Ni10Cu3Al7 in No. 166 | PBE | volume per atom 12 A^3/atom
AuGaO2 in No. 166 | r²SCAN+rVV10 | volume per atom 12 A^3/atom
AgMnP2S6 in No. 5 | r²SCAN+rVV10 | volume per atom 21 A^3/atom
CsCr3O8 in No. 12 | r2SCAN | volume per atom 17 A^3/atom; vs lab value: CsCr3O8 (Pnma): volume 15.12 Å³/atom (diffraction)